Simulation summary

Formula; Space group; Functional; Remark; Result; expt.
monoclinic nickel tungsten oxide; -; DFT (LDA); -; μ_spin(Ni) 1.32 μB; ordered moment 2.25 μB (for Ni, by neutron diffraction, on a single crystal)
heazlewoodite (nickel subsulphide); -; LAK; -; μ_spin(Ni) 0.00 μB; -
nickel(II) niobate; Pbcn; HSEsol; -; μ_spin(Ni) 1.70 μB; -
barium nickel tetrafluoride; Cmc21; RPBE; -; μ_spin(Ni) 1.62 μB; ordered moment 1.96 μB (orthorhombic, for Ni, 4.2 K)
cubic nickel diselenide; -; OFR2; -; μ_spin(Ni) 0.00 μB; -
Heusler Ni2TiGa; Fm-3m; rev-vdW-DF2; -; "μ_spin(Ni) 0.00 μB; μ_spin(Ti) 0.00 μB"; -
nickel sulphate; Cmcm; vdW-DF-cx; -; μ_spin(Ni) 1.56 μB; ordered moment 2.1 μB (orthorhombic, for Ni, 4.2 K)
Ni2MnIn; Fm-3m; revTPSS; -; "μ_spin(Ni) 0.39 μB; μ_spin(Mn) 3.52 μB"; ordered moment 0.34 μB (for Ni, 15 K, XMCD), ordered moment 3.7 μB (for Mn, 15 K, XMCD)
Heusler Ni2ZrAl; -; optB86b-vdW; -; μ_spin(Ni) 0.00 μB; -
L12 trinickel aluminide; -; revTPSS; -; μ_spin(Ni) 0.30 μB; ordered moment 0.075 μB (cubic Cu3Au type (L1_2), for Ni, magnetisation)
Nd3Ni13B2; P6/mmm; B3LYP; 4f moments left out; μ_spin(Ni) 0.71 μB; -
hexagonal dinickel phosphide; -; AM05; -; μ_spin(Ni) 0.00 μB; -